Computed values

Compound  Space group  Theory  Computed band gap [eV]  measured
corundum-type Mg4Nb2O9  -  hybrid DFT (HSE06)  5.27  -
KMg3AlSi3O10(OH)2  P1  hybrid DFT (HSE06)  6.13  -
SrBi2Te4  R-3m  HSE06+D3  1.24  -
LiGaAs4  P21/c  hybrid DFT (HSE06)  1.46  -
Si2BAsO8  #81  G0W0 with spin-orbit coupling  7.75  -
chalcopyrite In0.5Ga0.5P  -  G0W0 with spin-orbit coupling  2.06  In0.5Ga0.5P (phase not stated): band gap 1.83 eV (p-type)
Sn6SiO8  #216  hybrid DFT (HSE06)  2.20  -
W2Tc5Ge2  #156  DFT-PBEsol  0.00  -
Al2VS4  P-3m1  hybrid DFT (HSE06)  1.88  -
stannite Cu2CdSiTe4  #121  hybrid DFT (HSE06)  1.28  -
Si2OS3  P2/c  hybrid DFT (HSE06)  4.64  -
CsRh5S8  C2/m  hybrid DFT (HSE06)  1.39  -
SnS (tin(II) sulfide)  #92  hybrid DFT (HSE06)  1.03  SnS (Pnma): band gap 1.06 eV (single crystal, XPS and inverse photoemission)
HgGa2SiAs4  #121  hybrid DFT (HSE06)  0.90  -
Cs4Tl2Ti2O7  #14  hybrid DFT (HSE06)  3.65  -
LiLu2AgMg8S12  #6  DFT (r2SCAN)  2.42  -